Calculations on RaAs2O6 (P-31m) (+0.8% uniaxial strain along [1-100]) with SOGGA yield a volume per atom of 14.0 Å³/atom.
With TASK, we obtain for Mg4CdZnS6 (#10) an electron effective mass of 0.38 mₑ.
With SevenNet-0 (machine-learned potential), we obtain for PbSnHgSe3 (#44) a volume per atom of 27.4 Å³/atom.
Calculations on SnNb2O6 (#15) with r2SCAN (remark: doubtful: two programs disagree under PBEsol) yield an average nearest-neighbour interatomic distance of 1.911 Å.
Calculations on YPt2Ge2 (P4/nmm) (at 3 GPa) with PBEsol yield a volumetric change of -2.584 %.
With PBEsol, we obtain for tetragonal SrTiO3 (remark: without LO-TO splitting) a highest phonon wavenumber at q = 0 (without LO–TO splitting) of 819 cm^-1. When SrTiO3 (cubic perovskite, Pm-3m) is measured, the highest zone-centre phonon is 546 cm⁻¹ (earlier experimental reports).
With r2SCAN, we obtain for Ba2Au3P3 (#71) a formation enthalpy of -0.66 eV atom⁻¹.
With r2SCAN, we obtain for HfCr6P4 (#187) a volume per atom of 12.3 Å³/atom.
Calculations on body-centered cubic Ag (at 7.5 gigapascals) with HSE06 yield a calculated band gap Eg of 0.00 eV. As measured, Ag (Fm-3m) at ambient pressure has a band gap of 0 eV (a metal, no gap).
Calculations on Pt3AgIn2 (#123) with HSE06 yield an electronic density of states near the Fermi level (within about 0.2 eV) of 0.294 states/eV per atom.
With mTASK, we obtain for Cd6S2SeTe3 (#8) an electron effective mass of 0.17 mₑ.
With SCAN, we obtain for Ba2Bi2O5 (#14) an onset of the high-absorption region (α ≥ 10/μm) of 3.195 eV, a 589 nm reflectivity of 17.84 %, an index of refraction at 589 nm of 2.463, an extinction coefficient at 589 nm of 0.000, an index of refraction at 193 nm of 1.881 and an extinction coefficient at 193 nm of 1.360.
With LDA, we obtain for WV3O8 (#10) a magnetic moment of 0.32 μB per atom.
Calculations on CaSn2Bi2 (#194) with LDA yield a volume per atom of 35.3 Å³/atom.
With r2SCAN, we obtain for ordered In0.5Al0.5P0.75Sb0.25 (#160) (-3% (11-20) biaxial strain) an electronic density of states near the Fermi level (within about 0.2 eV) of 0.051 states/eV per atom, an E_strain of 19.45 meV per atom and an avg. in-plane stress (+ = tension) of -4.173 GPa.
With GAM, we obtain for Cs2CuAuCl6 (#139) a mh* (harmonic average over directions) of 0.523 mₑ, a Voigt–Reuss–Hill shear modulus of 6.54 GPa, an isotropic Young's modulus in the Voigt–Reuss–Hill (VRH) scheme of 17.04 GPa, an elastic constant C11 of 23.49 GPa and an elastic constant C12 of 11.89 GPa.